First-principles data

Within r2SCAN, cubic HgTe (F-43m, No. 216) is found to have a cell volume per atom of 35.5 Å^3/atom. As measured, it has a volume of 34.01 Å³/atom (diffraction).
Within HSE06+D3(BJ), triclinic Ga2SnSi3O11 (P1, No. 1) (remark: doubtful) is found to have a hole effective mass mh* harmonically averaged over directions of 5.453 mₑ.
Within r2SCAN, rhombohedral Ca2Pt3Sb (R-3m, No. 166) is found to have a density of states within about 0.2 eV of the Fermi energy of 0.403 states/eV per atom, a polarization-averaged intraband plasma energy of 5.225 eV, a basal-plane Drude plasma energy ħω_p of 4.077 eV, a c-axis Drude plasma frequency of 6.977 eV, a bulk resistivity × MFP, directional mean of 14.51 10⁻¹⁶ Ω m² and an in-plane ρ0 × λ (⊥ c) of 20.40 10⁻¹⁶ Ω m².
orthorhombic SrO2 (Cmcm, No. 63) was studied in HSE06, where its theoretical smallest valence-to-conduction band gap at the same k-point equals 4.793 eV.
PtMgIn (F-43m) was studied in r2SCAN+SOC, where its density of states within about 0.4 eV of the Fermi energy equals 0.420 states/eV per atom.
Within PET-OMat-S (machine-learned potential), trigonal Ti3Co2Cu (P-3m1, No. 164) is found to have a bulk modulus B of 150 GPa.
Within PBEsol, trigonal HgZn7Se8 (P3m1, No. 156) (remark: doubtful) is found to have a κph ∥ c at room temperature of 0.964 W m⁻¹ K⁻¹.
SnPAsO6 (P312) (on the lattice of SnVAsO6) was studied in r2SCAN, where its density of states within about 0.2 eV of the Fermi energy equals 0.030 states/eV per atom.
Within r2SCAN, rhombohedral Pb2Sn2SeTe3 (R-3m, No. 166) is found to have an a-axis lattice constant of 4.499 Å, a length of lattice vector c of 44.09 Å, a volumetric mass density of 7.178 g/cc and a ⟨dNN⟩ of 3.158 Å.
Within r2SCAN+D3(BJ)-ATM, Y3Bi5O4 (C2) (on the lattice of Y3Sc5O4) is found to have a density of states within about 0.4 eV of the Fermi energy of 0.215 states/eV per atom.
rhombohedral RbIrS2 (R-3m, No. 166) was studied in PBEsol, where its hole effective mass mh* harmonically averaged over directions equals 0.803 mₑ, its G_Hill equals 44.11 GPa, its Young's modulus (Voigt–Reuss–Hill average) equals 111.2 GPa, its elastic modulus C11 equals 181.5 GPa and its elastic modulus C12 equals 53.19 GPa.
Within r2SCAN, tetragonal HfTiO4 (I-4m2, No. 119) is found to have a theoretical energy gap of 2.63 eV. In the lab, HfTiO4 (orthorhombic, Pbcn) shows an optical gap of 3.42 eV (film, annealed, indirect allowed transition, XPS Hf:Ti 0.38:0.62, optical absorption).